Simulation summary

CoSb6Te2 (#189), at 1 GPa by LDA -> mean atomic volume 24.6 Å^3/atom
MgCu2Zn2O5 (#160) by MACE-MPA-0 (machine-learned potential) -> c44 23.73 GPa
B2 YRh (#221) by GGA-PBEsol -> c44 40.97 GPa, VRH Poisson's ratio 0.361, polycrystalline P-wave velocity 4.568 km s⁻¹, isotropic aggregate V_S 2.133 km s⁻¹, elastic Debye temperature θ_D 266.4 K
Ag (Fm-3m), at 7.5 GPa by MACE-MPA-0 (machine-learned potential) -> mean atomic volume 16.8 Å^3/atom; vs observed: Ag (Fm-3m) at ambient pressure: volume = 16.87 Å³/atom (diffraction)
hexagonal MnFeP by r²SCAN -> density of electronic states g(E) within roughly 0.2 eV on either side of the Fermi level 0.300 states/eV per atom, spin polarization near the Fermi level 17.44 %, maximum atom-resolved spin moment 3.230 μ_B; vs observed: MnFeP (Pnma): ordered moment = 2.6 μB (for Mn)
CdHgSTe (#156) by Stillinger-Weber (force field) -> c44 19.69 GPa, VRH Poisson's ratio 0.322, polycrystalline P-wave velocity 3.415 km s⁻¹, isotropic aggregate V_S 1.751 km s⁻¹, elastic Debye temperature θ_D 189.8 K
HfVO4 (#4) by GGA-PBEsol -> net spin moment 0.17 μB per atom
CoNiSi2 (#4), +2% uniaxial strain along [001] by GGA-PBE -> cell parameter a 4.429 Å, cell parameter along the b axis 4.438 Å, length of lattice vector c 4.558 Å, volumetric mass density 6.442 g/cc, mean distance to the closest neighbouring atom 2.342 Å, min. Si–1NN distance 2.327 Å